Simulation summary

AsClSi in Pmn2₁, no. 31 by DFT-HSE06 => calculated least direct gap 3.01 eV
O₄SbTa in P2₁/c, no. 14 by DFT-r2SCAN => calculated least direct gap 3.60 eV; vs measured: O4SbTa (Pna21): band gap = 3.7 eV (powder, diffuse reflectance)
GeLi₂O₅Si in P1, no. 1 by DFT-HSE06 => calculated least direct gap 5.83 eV
NaRbS in P4/nmm, no. 129 by DFT-HSE06 => calculated least direct gap 3.54 eV
GaLiN₄Si₂ in I-4, no. 82 by DFT-HSE06 => calculated least direct gap 4.86 eV
CaSiP2 in I-42d by r2SCAN+rVV10 => calculated least direct gap 1.71 eV
Na₂O₃Ti in C2/m, no. 12 by DFT-r2SCAN => calculated least direct gap 3.55 eV
Na2Al2O(BO3)2 in R3 by DFT-r2SCAN => calculated least direct gap 5.02 eV